NaCl3 (R-3m), +1% uniaxial strain along [1-100], other dimensions held by DSH → calculated minimum vertical band gap 5.558 eV
Cd2Hg4Se3S3 (P1) by DFT (r2SCAN) → a 7.401 Å, cell parameter along the b axis 7.401 Å, length of lattice vector c 7.409 Å, mass per unit volume 6.817 g cm⁻³, mean nearest-neighbour distance 2.583 Å, minimum distance from Se to its nearest neighbors 2.646 Å
C3H5NSe2 (#2) by DD-r²SCANH → calculated VBM–CBM gap 4.81 eV
scheelite-type LuVO4 (I41/a), +1% uniaxial strain along [110] by PET-MAD-S 1.6 (machine-learned potential) → strain energy 0.608 meV per atom, stress along the uniaxial loading direction (positive for tension) 1.693 GPa
AgRh3Ir2 (#156), +1.5% [0001] uniaxial strain by vdW-DF → N(E) within ~0.2 eV of EF 1.318 states/eV per atom
Ca2TiSnPN3 (Pm), +1.2% biaxial strain in the (001) plane by hybrid DFT (HSE06) → longest Ca bond length in the first coordination shell 2.820 Å, out-of-plane strain ε⊥ for the (001) orientation -1.012 %
Hg2Cd3SSe4 (#160) by SCAN0 → calculated minimum vertical band gap 1.228 eV
Mn2Ni3Zn (P-3m1) by DFT (r2SCAN) → mass per unit volume 8.039 g cm⁻³, mean nearest-neighbour distance 2.491 Å, a 4.090 Å, length of lattice vector c 10.02 Å, avg. 1NN shell distance (Ni site) 2.634 Å
vanadium monoxide (#166), initial symmetry R-3m by revTPSS → volume 8.8 Å³/atom; vs expt.: VO (Fm-3m): volume = 8.74 Å³/atom (diffraction)
Ti2Hf3O10 (#166) by PET-OMat-S (machine-learned potential) → lowest zone-center optical phonon frequency (negative if imaginary) -169.4 1/cm
CdAg2STe (#156) by PET-OMat-S (machine-learned potential) (remark: without LO-TO splitting) → top zone-centre optical mode 252 1/cm
Pt3Co3MoTi (#115), constrained to the TiMoCo3Al3 lattice by DFT (r2SCAN) → total magnetic moment per atom 0.48 μB/atom